Calculated properties

With PET-MAD-S 1.6 (machine-learned potential), we obtain for La3Ni2S6 (I4/mmm) (remark: without LO-TO splitting) a highest phonon wavenumber at q = 0 (without LO–TO splitting) of 298 1/cm.

Calculations on K2LiBi (Cmcm) with DFT (PBEsol) yield a compression modulus of 14 GPa.

Calculations on PuSi2 (P6/mmm) with MACE-MPA-0 (machine-learned potential) (remark: not the ground state; without LO-TO splitting) yield a highest phonon wavenumber at q = 0 (without LO–TO splitting) of 439 1/cm.

With PET-OMAD-S (machine-learned potential), we obtain for BaCaBiBr (R-3m) (-4.5% [1-100] uniaxial strain) an E_strained − E_unstrained of 6.109 meV per atom and a uniaxial stress σ (positive in tension) of -1.147 GPa.

With HSE06 hybrid DFT, we obtain for SrCaGe4O10 (P1) a computed VBM–CBM gap of 4.47 eV.

With HSE06 hybrid DFT, we obtain for BaMoS4 (I4_1/a) ((001)-plane biaxial strain: +1.6%) a perpendicular strain ε⊥ along the (001) normal of -1.685 %.

With DFT-LDA, we obtain for VPd2 (Immm) a density of states within about 0.2 eV of the Fermi energy of 0.847 states/eV per atom and a mean Fermi speed of 3.941 10⁵ m/s.

Calculations on Cr5NiTe8 (P2/m) with PET-OMat-S (machine-learned potential) yield a modulus of rigidity (Hill average) of 26.84 GPa, a VRH Young's modulus of 67.76 GPa, a ν (Hill average) of 0.262, a longitudinal acoustic velocity (polycrystalline average) of 3.528 km/s, a polycrystalline shear wave velocity of 2.003 km/s and a Debye temperature derived from elastic moduli of 230.7 K.

Calculations on FeTi2S4 (Fd-3m) (at 6 gigapascals) with WC yield a net magnetic moment μ of 0.00 μ_B/atom.

With r2SCAN meta-GGA, we obtain for FeSi-type RuSi ((111)-plane biaxial strain: +1.5%) an average volume per atom of 13.3 A^3/atom.

Calculations on IrNi3Co6Al2 (P3m1) with AM05 (remark: doubtful: it includes the strain energy of another functional's geometry) yield a formation energy per atom of -0.11 eV atom⁻¹.

Calculations on TiMo2TaSi4 (Pmm2) ((100)-plane biaxial strain: +1.2%) with SevenNet-0 (machine-learned potential) yield an average volume per atom of 15.5 A^3/atom.

With SevenNet-0 (machine-learned potential), we obtain for InAl4N2P3 (R3m) an elastic stiffness constant C44 of 27.00 GPa, a ν (Hill average) of 0.348, a hardness (Vickers, empirical estimate) of 4.923 GPa, a longitudinal acoustic velocity (polycrystalline average) of 6.540 km/s, a polycrystalline shear wave velocity of 3.157 km/s and a Debye temperature derived from elastic moduli of 407.4 K.

With HISS, we obtain for CoPt7 (Fm-3m) ((001)-plane biaxial strain: -1%) (remark: doubtful) an average volume per atom of 14.7 A^3/atom.

Calculations on Co2V2Se3S3 (Pm) with DFT-LDA (remark: doubtful: it includes the strain energy of another functional's geometry) yield a formation energy per atom of -0.73 eV atom⁻¹.

Calculations on Zn2Ge3 (C2/m) with DFT (PBEsol) yield an avg. NN distance at the Zn site (9 neighbors) of 2.814 Å.

Calculations on C8H28F6N2O4V2 (P-1) (at 2 gigapascals) with PET-OMat-S+D3(BJ) (machine-learned potential) (remark: without LO-TO splitting) yield a highest phonon wavenumber at q = 0 (without LO–TO splitting) of 3163 1/cm.

Calculations on Ta3Ru4Cu (Pmmm) (+2% uniaxial strain along [001]) with MACE-MPA-0 (machine-learned potential) yield an E_strained − E_unstrained of 4.460 meV per atom and a uniaxial stress σ (positive in tension) of 4.679 GPa.

With PET-OMAD-S (machine-learned potential), we obtain for WTi4C5 (R3m) (remark: without LO-TO splitting) a highest phonon wavenumber at q = 0 (without LO–TO splitting) of 720 1/cm.

Calculations on V3Se4 (P-1) with PBEsol+DMFT yield a largest local d moment surviving at long times in the paramagnet of 2.145 Bohr magnetons and a max. instantaneous d moment of 2.574 Bohr magnetons.

Calculations on WMoSi3C5 (R3m) ((0001)-plane biaxial strain: -4.5%) with r²SCAN+rVV10 yield a density of states within about 0.2 eV of the Fermi energy of 0.409 states/eV per atom.

With r²SCAN+D3(BJ), we obtain for C10H5FN2 (P-1) (at 1.5 gigapascals) an average volume per atom of 10.0 A^3/atom. When C10H5FN2 (P-1) at ambient pressure is measured, the volume is 11.77 Å³/atom (293 K, diffraction).

Calculations on ordered In0.5Al0.5N (P3m1) with DSH yield a computed VBM–CBM gap of 2.41 eV. Measurements on In0.5Al0.5N (alloy, wurtzite, P63mc) find an optical gap of 2.56 eV (film, sputtered on sapphire, degenerate n-type 10^20-10^21 cm-3, Burstein-Moss shifted).

Calculations on C10H10Cl4N2Pt (C2/m) with optB88-vdW (remark: doubtful: it includes the strain energy of another functional's geometry) yield a formation energy per atom of -0.23 eV atom⁻¹.